First-principles data

* In7FeP8 (space group Fmm2), closely spaced dopants: HSE12 theoretical widest gap near the Fermi level 0.959 eV, theoretical gap between filled and empty levels 0.959 eV
* Hf2SSe3, antimony replacing selenium (site 1 of 3) in a sheet, 1 of 18 replaced: LDA theoretical widest gap near the Fermi level 0.242 eV, theoretical gap between filled and empty levels 0.000 eV
* Mg2SiO4 (space group P-3m1), manganese replacing magnesium (site 1 of 2), 1 of 12 replaced: HSE06 theoretical widest gap near the Fermi level 5.306 eV, theoretical gap between filled and empty levels 5.306 eV, net spin moment of the cell 5 μB, largest spin moment on one atom 4.552 μB; vs expt.: undoped Mg2SiO4 (forsterite, Pnma): band gap 8.4 eV (single crystal)
* Cs4AuHCl2 (space group P2/m), S substituting for Cl (site 1 of 2), 1 in 8: HSE06 theoretical widest gap near the Fermi level 2.193 eV, theoretical gap between filled and empty levels 1.030 eV, net spin moment of the cell 1 μB, largest spin moment on one atom 0.897 μB
* CsCuZnSe2 (space group Cmme), sulfur replacing selenium, 12.5% S substitution: GW (G0W0@PBEsol) (remark: doubtful: the step to a band edge, which was taken from another method's bands, may not hold here) theoretical widest gap near the Fermi level 3.002 eV, theoretical gap between filled and empty levels 3.002 eV
* fergusonite YNbO4 (space group C2/c), rhodium replacing niobium, 1 of 4 replaced: DD-r2SCANH (remark: doubtful) theoretical widest gap near the Fermi level 2.530 eV; vs expt.: undoped YNbO4 (C2/c): band gap 4.1 eV (powder, absorption edge and luminescence excitation)
* SrBiFeTiO6 (space group R3), fluorine replacing oxygen (next to 1 Fe and 1 Ti), 1 of 24 replaced: HSE06 (remark: not the ground state) theoretical widest gap near the Fermi level 1.380 eV, theoretical gap between filled and empty levels 0.387 eV, net spin moment of the cell 19 μB, largest spin moment on one atom 4.148 μB
* Ag2ZnSnS3Te (space group P1): HSE06 theoretical widest gap near the Fermi level 0.891 eV, theoretical gap between filled and empty levels 0.891 eV
* Mn2Cr3AlSe8 (space group R-3m), neutral missing manganese atom, 28-atom host supercell: HSE06 theoretical widest gap near the Fermi level 0.937 eV, theoretical gap between filled and empty levels 0.000 eV, net spin moment of the cell 31 μB, largest spin moment on one atom 4.416 μB
* Ga3Al2PAs4 (space group P1), neutral antisite aluminum on the arsenic sublattice (site 4 of 4), 30-atom host supercell: N12-SX (remark: doubtful: the moment doesn't fit the electron count, so bands are partly filled on this k-mesh) theoretical widest gap near the Fermi level 1.194 eV, theoretical gap between filled and empty levels 0.000 eV, net spin moment of the cell 1 μB, largest spin moment on one atom 0.080 μB
* SnGe2Si13 (space group P-42m), neutral oxygen in an interstitial position, 32-atom host supercell: TASK theoretical widest gap near the Fermi level 0.775 eV, theoretical gap between filled and empty levels 0.775 eV
* BaZnCl4 (space group Pbcn), neutral chlorine self-interstitial, 24-atom host supercell: PBEsol theoretical widest gap near the Fermi level 3.212 eV, theoretical gap between filled and empty levels 0.639 eV
* ZnWO4 (space group P2/c), Fe substituting for W, 1 in 4: HSE06 theoretical widest gap near the Fermi level 1.664 eV, theoretical gap between filled and empty levels 0.459 eV, net spin moment of the cell 2 μB, largest spin moment on one atom 2.492 μB
* K2SiH6 (space group Fm-3m): BLYP theoretical widest gap near the Fermi level 2.195 eV, theoretical gap between filled and empty levels 2.195 eV
* AlVO4 (space group F-43m): DD-RSH-CAM theoretical widest gap near the Fermi level 8.055 eV, theoretical gap between filled and empty levels 8.055 eV
* K3ReC4N4O2 (space group P-1), neutral C vacancy (site 2 of 2), 28-atom cell: DD-r2SCANH theoretical widest gap near the Fermi level 6.246 eV, theoretical gap between filled and empty levels 6.246 eV
* Be2H3BO5 (space group P1), neutral Be vacancy (site 1 of 2), 33-atom cell: PBE0-1/3 theoretical widest gap near the Fermi level 5.072 eV, theoretical gap between filled and empty levels 1.461 eV, net spin moment of the cell 2 μB, largest spin moment on one atom 0.476 μB
* LiInW2O8 (space group C2/c), sodium replacing lithium, 1 of 4 replaced: HSE06 theoretical widest gap near the Fermi level 4.649 eV, theoretical gap between filled and empty levels 4.649 eV
* SnGeO4 (space group Pmmm), bismuth replacing tin (site 2 of 2), 1 of 6 replaced: r2SCAN+SOC theoretical widest gap near the Fermi level 0.527 eV, theoretical gap between filled and empty levels 0.000 eV
* AlZrTaO6 (space group P42nm), neutral missing oxygen atom (site 3 of 3), 36-atom host supercell: r2SCAN+D3(BJ)-ATM theoretical widest gap near the Fermi level 2.321 eV, theoretical gap between filled and empty levels 0.694 eV
* Rb2CdSbH (space group P21/m): r2SCAN0 theoretical widest gap near the Fermi level 2.790 eV, theoretical gap between filled and empty levels 2.790 eV
* GaAl3P2As2 (space group Amm2), tin replacing arsenic, 1 of 8 replaced: PBEsol (remark: doubtful) theoretical widest gap near the Fermi level 0.248 eV
* β-PbO2 (space group P42/mnm), Si substituting for Pb, 1 in 8: HSE06 theoretical widest gap near the Fermi level 0.529 eV, theoretical gap between filled and empty levels 0.529 eV; vs expt.: undoped PbO2 (β, P42/mnm): optical gap 1.7 eV
* delafossite CuAlO2 (space group R-3m), beryllium replacing aluminum, 1 of 7 replaced: HSE06 theoretical widest gap near the Fermi level 2.761 eV, theoretical gap between filled and empty levels 0.000 eV, net spin moment of the cell 1 μB, largest spin moment on one atom 0.180 μB